Calculated properties

When 1T-tin(IV) selenide is calculated with r²SCAN, the volume is 28 Å³ per atom. When SnSe2 (P-3m1) is measured, the volume is 25.73 Å³/atom (diffraction).